Calculated properties

Crystal  Space group  Method  Remark  Result  experimental value
Sc6InGa2S3  C2/m, monoclinic  MACE-MPA-0 (machine-learned potential)  -  bulk modulus 86 GPa  -
HfTiMoNi  F-43m, cubic  r2SCAN+rVV10  -  formation energy -0.24 eV/atom  -
ScTiAl6  P-6m2, hexagonal  HSE06  -  calculated band gap 0.00 eV  -
MgHfPtZn  F-43m, cubic  PBEsol  -  resistivity at 300 K 42.2 μΩ cm  -
LaGe2TaO8  I-4  r2SCAN  -  calculated band gap 3.65 eV  -
YIrAl4Si2  P4/mmm, tetragonal  LDA  -  density of states within about 0.2 eV of the Fermi level 0.315 states/eV per atom  -
In3SiCN3  Pm, monoclinic  r2SCAN  -  volume 14.0 Å³/atom  -
Ta2Fe2MoNi  C2/m  LDA  -  magnetic moment 0.13 μB/atom  -
LaOsGe3  I4mm, tetragonal  vdW-DF3-opt1  -  density of states within about 0.2 eV of the Fermi level 0.382 states/eV per atom  -
perovskite Ti3AlC  -  optB88-vdW  -  lowest optical phonon at the zone centre (negative if imaginary) 210.5 cm⁻¹  -
Nb3W  Pm-3n, cubic  PBEsol  -  volume 17.3 Å³/atom  -
K4ZnBiSb  R3m  LDA  -  formation energy -0.40 eV/atom  -
SrAgZnGe2  I-4m2, tetragonal  PBEsol  -  elastic constant C33 123.5 GPa; elastic constant C44 41.77 GPa; Poisson's ratio (Hill average) 0.261; longitudinal speed of sound in a polycrystal 4.240 km/s; transverse speed of sound in a polycrystal 2.412 km/s; elastic Debye temperature 292.8 K  -
Ga2Al4Sb3As3  Pmm2, orthorhombic  r2SCAN  -  hole mass (harmonic mean over directions) 0.184 m_e  -
Cs2GeP2  Ibam  PBEsol+D3  -  hole mass (harmonic mean over directions) 0.812 m_e  -
SrGa2S4  I422  LDA  -  volume 22.1 Å³/atom  -
B5As2P3  R3m, rhombohedral  HSE06  -  calculated smallest direct gap 3.481 eV  -
H2InBr5  P1, triclinic  HSE06+D3(BJ)  -  formation energy -0.74 eV/atom  -
IrGa  P6_3/mmc, hexagonal  PET-OMAD-S (machine-learned potential)  -  volume 15.7 Å³/atom  IrGa (Pm-3m): volume = 13.55 Å³/atom (diffraction)
Zn2Hg4Se5Te  P3m1, trigonal  PET-OMAD-S (machine-learned potential)  -  bulk modulus 50 GPa  -
Sc4AsN3  Pm-3m, cubic  revTPSS  doubtful: it includes the strain energy of another functional's geometry  formation energy -1.40 eV/atom  -
Ti2NbC  C2/m, monoclinic  HISS  without LO-TO splitting  highest zone-center phonon 672 cm-1  -
LaRuZn  P-6m2, hexagonal  PBEsol  doubtful  mean Fermi velocity 3.233 10⁵ m/s  -
VMoN  P4/nmm, tetragonal  PBEsol  -  resistivity at 300 K 63.5 μΩ cm  -